{"formula": "SnGeSSe", "sg": "Pm", "case": "atomically thin sheet, 2 layers", "xc": "HSE06", "remark": "doubtful", "conduction band minimum below the vacuum level [eV]": 3.2}
{"formula": "CdCsBr3", "sg": "P6_3/mmc", "case": "(10-10) surface plane, 6.6 Å film", "xc": "r²SCAN", "conduction band minimum below the vacuum level [eV]": 2.2}
{"formula": "SiGeO4", "sg": "P2_1", "case": "(100) surface plane, 13.0 Å film", "xc": "HSE06@PBE", "conduction band minimum below the vacuum level [eV]": 4.9}
{"formula": "stishovite (SiO2)", "sg": "P4_2/mnm", "case": "(100) surface plane, 8.4 Å film", "xc": "PBE", "conduction band minimum below the vacuum level [eV]": 4.3, "expt.": "SiO2 (phase not stated): electron affinity 0.9 eV"}
{"formula": "As4P3Br3", "sg": "Cm", "case": "atomically thin sheet, 1 layer", "xc": "PBEsol+D3", "remark": "doubtful", "conduction band minimum below the vacuum level [eV]": 4.3}
{"formula": "Bi2O2Se", "sg": "I4/mmm", "case": "(101) surface plane, 11.1 Å film", "xc": "PBE", "conduction band minimum below the vacuum level [eV]": 3.0}
{"formula": "BaAg2S2", "sg": "P-3m1", "case": "(11-20) surface, 4.4 Å film", "xc": "HSE06@PBE", "conduction band minimum below the vacuum level [eV]": 2.4}
{"formula": "alpha-SnSe", "case": "atomically thin sheet, 1 layer", "xc": "LDA", "conduction band minimum below the vacuum level [eV]": 3.7, "expt.": "SnSe (orthorhombic (GeS-type, Pnma)): electron affinity 4.03 eV ((100) face, photoemission plus optical absorption)"}
{"formula": "alpha-PbO2-type SnO2", "sg": "Pbcn", "case": "(001) surface plane, 5.3 Å film", "xc": "LDA", "conduction band minimum below the vacuum level [eV]": 6.6, "expt.": "SnO2 (phase not stated): electron affinity 4.3 eV (conduction band minimum relative to vacuum)"}
{"formula": "AlCl3", "case": "neutral Cl vacancy defect in a sheet, 32-atom cell", "xc": "LDA", "conduction band minimum below the vacuum level [eV]": 4.3}
{"formula": "stranskiite (Zn2CuAs2O8)", "case": "(001) surface plane, 6.3 Å film", "xc": "PBEsol0", "conduction band minimum below the vacuum level [eV]": 4.9}
{"formula": "GaS", "sg": "R-3m", "case": "sheet, 1 layer", "xc": "vdW-DF-C09", "conduction band minimum below the vacuum level [eV]": 3.5}
{"formula": "HfSiO4", "sg": "P-42_1m", "case": "(100) surface plane, 9.0 Å film", "xc": "WC", "conduction band minimum below the vacuum level [eV]": 2.7}
{"formula": "In2Sc2YN5", "sg": "I4mm", "case": "(110) surface plane, 9.4 Å film", "xc": "PBE", "conduction band minimum below the vacuum level [eV]": 3.4}
{"formula": "Ta2CoO6", "sg": "P4_2/mnm", "case": "(001) surface plane, 18.0 Å film", "xc": "r²SCAN", "conduction band minimum below the vacuum level [eV]": 4.9}
{"formula": "AlGa2SbAs2", "sg": "I-4m2", "case": "(100) surface plane, 8.2 Å film", "xc": "PBEsol", "conduction band minimum below the vacuum level [eV]": 4.1}
{"formula": "SnSiGe2", "sg": "I-42d", "case": "(110) surface plane, 8.4 Å film, hydrogen-capped", "xc": "PBE", "conduction band minimum below the vacuum level [eV]": 3.6}
{"formula": "Mg2Si", "case": "(110) surface slab, about 11 Å thick", "xc": "PBE", "conduction band minimum below the vacuum level [eV]": 3.7}
{"formula": "AlWN2", "sg": "P3m1", "case": "(11-20) surface plane, 5.9 Å film", "xc": "r²SCAN", "conduction band minimum below the vacuum level [eV]": 3.4}
{"formula": "β-Si3N4", "case": "(0001) surface plane, 7.3 Å film", "xc": "PBEsol+D3", "conduction band minimum below the vacuum level [eV]": 4.0, "expt.": "Si3N4 (amorphous): electron affinity 2.1 eV"}
{"formula": "m-HfO2", "case": "(010) surface plane, 5.2 Å film", "xc": "PBE", "conduction band minimum below the vacuum level [eV]": 1.8, "expt.": "HfO2 (phase not stated): electron affinity 2.5 eV"}
{"formula": "In6AsP2Sb3", "sg": "P31m", "case": "(10-10) surface plane, 20.1 Å film", "xc": "B3LYP+D4", "remark": "doubtful: the step to a band edge, which was taken from another method's bands, may not hold here", "conduction band minimum below the vacuum level [eV]": 4.2}
{"formula": "ZnCdSSe", "sg": "P3m1", "case": "(11-20) surface plane, 4.0 Å film", "xc": "PBE0@PBE", "conduction band minimum below the vacuum level [eV]": 3.0}
{"formula": "Li6SbAs", "sg": "R-3m", "case": "(10-10) surface plane, 6.5 Å film", "xc": "r²SCAN", "conduction band minimum below the vacuum level [eV]": 2.6}
{"formula": "HfBaN2", "sg": "R3m", "case": "(11-20) surface plane, 5.5 Å film", "xc": "PBEsol", "conduction band minimum below the vacuum level [eV]": 2.6}
{"formula": "MgCdTe2", "sg": "P3m1", "case": "(11-20) surface plane, 4.6 Å film", "xc": "PBEsol", "conduction band minimum below the vacuum level [eV]": 3.3}
{"formula": "anatase-type ZrO2", "case": "(110) surface plane, 4.3 Å film", "xc": "PW91", "conduction band minimum below the vacuum level [eV]": 2.6, "expt.": "ZrO2 (phase not stated): electron affinity 2.07 eV"}
{"formula": "Si2GeN4", "sg": "P21/m", "case": "(010) surface, 6.0 Å film", "xc": "PBE", "conduction band minimum below the vacuum level [eV]": 4.6}
{"formula": "V2CaO6", "sg": "C2/m", "case": "(010) surface plane, 5.5 Å film", "xc": "PBEsol", "conduction band minimum below the vacuum level [eV]": 4.8}
{"formula": "SrLi4CTe", "sg": "R3m", "case": "(11-20) surface, 8.5 Å film", "xc": "LDA", "remark": "doubtful: the cells may differ in a second way, such as a distortion that only some of them made, so their differences needn't come from the stated change", "conduction band minimum below the vacuum level [eV]": 2.3}
{"formula": "Ge2SiC", "sg": "P3m1", "case": "(11-20) surface plane, 3.5 Å film", "xc": "r²SCAN", "conduction band minimum below the vacuum level [eV]": 4.4}
{"formula": "AlAuS3", "sg": "Cc", "case": "(010) surface plane, 16.9 Å film", "xc": "PBEsol", "conduction band minimum below the vacuum level [eV]": 5.6}